At the PET-OMat-S (machine-learned potential) level, the (001) Sr2CuGe2 surface (C2/m, #12) (9.9 Å film) shows a surface energy γ of 0.7 J/m².

According to DFT-r2SCAN, a slab model of the (11-20) surface of BaGeAs (about 9 Å thick, with P for the outermost As) has a N(E) within ~0.2 eV of EF of 0.332 states/eV per atom.

At the r2SCAN+D4 level, ZnPS3 (R-3, #148) shows a calculated max. energy gap near EF of 2.627 eV and a calculated ε(lowest unoccupied) − ε(highest occupied) of 2.627 eV. When ZnPS3 (C2/m) is measured, the band gap is 3.3 eV (optical absorption).

At the DFT-r2SCAN level, the (10-10) surface of CrIr2 (P-62m) (12.4 Å film) (remark: doubtful) shows an electron work function of 5.0 eV.

According to r2SCAN+D3(BJ)-ATM, a Lu-for-Sn substitution (Lu_{Sn}) (3-fold site) in Sn3O4 (P21/c, #14) (1 in 12) has a substitution energy of -2.5 eV.

At the MACE-MPA-0 (machine-learned potential) level, Y2Cu2Ga (C2/c, #15) (remark: without LO-TO splitting) shows a maximum zone-center phonon frequency (no LO-TO splitting) of 181 1/cm.

At the DFT-r2SCAN level, NiRu4 (I4/mmm, #139) shows a calculated energy gap of 0.0 eV.

According to DFT-r2SCAN, a Sn-for-Al substitution (Sn_{Al}) (6-fold site) in Y3Ag2Al7 (C2/m, #12) (1 in 21) has a substitution energy of 0.4 eV.

At the DFT-PBEsol level, MnCr3Co4Ge4 (C2/m, #12) shows a N(E) within ~0.4 eV of EF of 0.952 states/eV per atom, a spin polarization around the Fermi energy of 15.51 %, a maximum site-projected spin moment of 2.517 μB and a formation energy referenced to the P63/mmc phases of MnCoGe and CrCoGe of -1.019 meV per atom.

At the PET-OMat-S (machine-learned potential) level, FeCo2Pt5Ni2 (P2/m) (remark: without LO-TO splitting) shows a maximum zone-center phonon frequency (no LO-TO splitting) of 252 1/cm.

According to PET-OMat-S (machine-learned potential), a neutral Ta-site vacancy (V_{Ta}) in LiBa4Ta3O12 (Im-3m, #229) (40-atom cell, from the pure elements) has an E_form of 15.6 eV.

According to rSCAN, the (110) chalcopyrite CuGaSe2 surface (I-42d, #122) (7.9 Å film) (remark: doubtful: it includes the strain energy of another functional's geometry) has a surface energy γ of 0.4 J/m².